DFT results

Compound, Symmetry, System, Theory, Result, experimental value
In2Al3N5, P6_3/mmc, -, r²SCAN, "calculated smallest direct band-gap energy Eg,dir 1.79 eV", -
Zn11Sn3Ge4Sb2Te10, I-4m2, -, HSE, "calculated smallest direct band-gap energy Eg,dir 0.27 eV; calculated energy gap including spin-orbit interaction 0.20 eV", -
NaFeO(SeO3), P2_1/c, -, r2SCAN+U+rVV10, "calculated smallest direct band-gap energy Eg,dir 2.44 eV", -
CaSc2S4, Pnma, -, HSE, "calculated smallest direct band-gap energy Eg,dir 2.26 eV", -
β-SnSe, -, -, HSE, "calculated smallest direct band-gap energy Eg,dir 0.72 eV; calculated energy gap including spin-orbit interaction 0.45 eV", "SnSe (orthorhombic layered Pmcn, Pnma): smallest direct gap 1.05 eV (300 K, polarised white-light reflection/transmission); SnSe (orthorhombic, Pnma): band gap 0.9 eV"
PtAs2O6, P-31m, -, HSE, "calculated smallest direct band-gap energy Eg,dir 2.17 eV", -
Al(SCN)3, P-31m, -, HSE, "calculated smallest direct band-gap energy Eg,dir 2.07 eV", -
Be4NiO5, R3m, -, r²SCAN, "calculated smallest direct band-gap energy Eg,dir 2.37 eV", -
NiScAlS4, Pnma, -, r2SCAN+rVV10, "calculated smallest direct band-gap energy Eg,dir 1.20 eV", -
Fe2WO6, R3m, -, r²SCAN, "calculated smallest direct band-gap energy Eg,dir 1.64 eV", -
ClF5, I4, -, HSE, "calculated smallest direct band-gap energy Eg,dir 5.53 eV", -
TlMg2OsO6, P1, -, HSE, "calculated smallest direct band-gap energy Eg,dir 2.09 eV; D_calc 7.55 g cm⁻³", -
SrCa(CO3)2, R-3, -, HSE, "calculated smallest direct band-gap energy Eg,dir 7.11 eV", -
MoAuAsS, R3m, -, HSE, "calculated smallest direct band-gap energy Eg,dir 1.04 eV", -
1T-GeS2, -, spin polarization neglected, r2SCAN+rVV10, "calculated smallest direct band-gap energy Eg,dir 1.49 eV", -
Ag3B7O13Cl, F-43c, -, HSE, "calculated smallest direct band-gap energy Eg,dir 1.86 eV", -
Ni2ScNbO6, R3, -, r2SCAN+U, "calculated smallest direct band-gap energy Eg,dir 3.45 eV", -
PbReO3, Imma, -, HSE, "calculated smallest direct band-gap energy Eg,dir 1.75 eV", -
orthorhombic CrI2, -, -, HSE, "calculated smallest direct band-gap energy Eg,dir 2.57 eV", -
Mg3V2O5, P2_1/m, -, r2SCAN+U, "calculated smallest direct band-gap energy Eg,dir 2.54 eV", -
InTiO3, P2/m, -, r2SCAN+U, "calculated smallest direct band-gap energy Eg,dir 2.35 eV", -
Cs8CrAs14O4, C2, -, HSE, "calculated smallest direct band-gap energy Eg,dir 1.15 eV; calculated energy gap including spin-orbit interaction 1.12 eV", -
AgCuZr2N2S2, Pm, -, HSE, "calculated smallest direct band-gap energy Eg,dir 2.19 eV; calculated energy gap including spin-orbit interaction 2.19 eV", -
Sc3Al5O12, Ia-3d, -, HSE, "calculated smallest direct band-gap energy Eg,dir 5.87 eV", -
La3MoS6, P21/m, -, HSE06+D3, "calculated smallest direct band-gap energy Eg,dir 1.22 eV; D_calc 5.41 g cm⁻³", -
V2MoO7, P21, -, r2SCAN+U+rVV10, "calculated smallest direct band-gap energy Eg,dir 0.37 eV", -
LiBaLaTeO6, R3, -, HSE, "calculated smallest direct band-gap energy Eg,dir 5.46 eV; calculated energy gap including spin-orbit interaction 5.32 eV", -
Sr2AsI, R-3m, -, HSE, "calculated smallest direct band-gap energy Eg,dir 2.34 eV", -
Ca2SnTcO6, P2_1/c, -, HSE, "calculated smallest direct band-gap energy Eg,dir 3.09 eV; D_calc 5.47 g cm⁻³; energy above the convex hull of competing phases 9 meV atom⁻¹", -
MnInGaAlO6, P3m1, -, HSE, "calculated smallest direct band-gap energy Eg,dir 2.57 eV", -
CuAl3O5, P21/m, -, r²SCAN, "calculated smallest direct band-gap energy Eg,dir 2.50 eV", -
Ir2VO6, P4_2/mnm, -, HSE, "calculated smallest direct band-gap energy Eg,dir 0.32 eV", -